DFT results

## SrB2O4 [Cccm]
B3LYP results
mean atomic volume: 11.0 Å³/atom
observed: SrB2O4 (Pbcn): volume = 12.26 Å³/atom (293 K, diffraction)

## chalcopyrite InCuS2, biaxially strained by +2% in the (001) plane
PET-MAD-S 1.6 (machine-learned potential) results
mean atomic volume: 21.4 Å³/atom
observed: unstrained InCuS2 (I-42d): volume = 21.20 Å³/atom (diffraction)

## Pt2YCa [Amm2]
DFT (r2SCAN) results
λ_e-ph: 0.200
electron mean free path at 300 K: 13.98 nm

## GdOBr [P4/nmm]
DFT (PBEsol) results
magnetization M: 2.33 μB/atom